formula, symmetry, system, method, remark, result, measured
CuFe₂Sc₅, "Fmmm, #69", "V_Fe[0] defect, cell size N_atoms = 32", DFT (r2SCAN), -, maximum host-atom displacement 1.018 Å, -
1T-PdS₂, -, -, r2SCAN+D3(BJ), -, cell volume per atom 17.4 Å³/atom, PdS2 (Pbca): volume = 18.99 Å³/atom (diffraction)
TlAsTe₂, "R3m, #160", "As_Te[0] defect (site 2 of 2), cell size N_atoms = 28", DFT (r2SCAN), -, calculated max. energy gap near EF 0.513 eV; calculated highest occupied to lowest unoccupied eigenvalue gap 0.000 eV, undoped TlAsTe2 (amorphous): optical gap = 0.62 eV (300 K)
CrTaC2, P4/mmm, "(110) surface, 10.8 Å film", HISS, -, calculated band gap Eg 0.00 eV, -
MgScPd4Sn2, R-3m, "(11-20) surface, 11.4 Å film", DFT (r2SCAN), -, work function 4.15 eV, -
ordered Sn₀.₄₃₇₅Ge₀.₃₁₂₅Si₀.₂₅, "P1, #1", "Sn_Ge[0] defect (next to 1 Ge and 3 Sn), 32-atom host supercell, chemical potentials taken from the elemental phases", SCAN+rVV10, doubtful: it includes the strain energy of another functional's geometry, defect formation energy 0.12 eV, -
Fr4RbBr5, Immm, "(100) surface, 5.1 Å film", SCAN+rVV10, -, calculated Eg^dir 4.448 eV, -
TaHf₂Mg₃N₆, "C2/m, #12", "V_Hf[0] defect, cell size N_atoms = 36", DFT (PBEsol), -, density of states N(E) averaged over approximately EF ± 0.4 eV 0.271 states/eV per atom, -
Hf₂S₃, "C2/m, #12", "(010) surface plane, 21.2 Å thin film", WC, -, density of states N(E) averaged over approximately EF ± 0.2 eV 0.338 states/eV per atom, -
AgBaSbSe₃, "P2₁/m, #11", "Pb_Sb defect, 1 out of 4", hybrid DFT (HSE06), doubtful: it includes the strain energy of another functional's geometry, substitutional energy -0.15 eV, -
InSc₂N, "P6₃/mmc, #194", "(101̄0) surface plane, 11.2 Å thin film", PET-MAD-S 1.6 (machine-learned potential), -, surface energy σ 1.73 J/m², -
Pd₄ScLa₂Sb₃, "P4̄m2, #115", "Ag_Pd defect (site 2 of 3), dopant: Ag, 25%", WC, -, density of states N(E) averaged over approximately EF ± 0.4 eV 0.487 states/eV per atom, -
W₈Ti, "I4/mmm, #139", -, DFT (r2SCAN), -, ΔHf -0.06 eV atom⁻¹, -
Ga₃AuHf₃, "C2/m, #12", -, DFT (r2SCAN), -, calculated band gap Eg 0.00 eV, -
Cu₅Rh₂, "C2/c, #15", "(100) surface plane, 11.4 Å thin film", r2SCAN+D3(BJ), -, calculated band gap Eg 0.00 eV, -
InGaSeTe, P3m1, "sheet, 1 layer", HSE06+D3, -, mean nearest-neighbour distance 2.627 Å; out-of-plane distance between the outermost atoms 5.160 Å; lattice parameter along the a axis 4.047 Å, -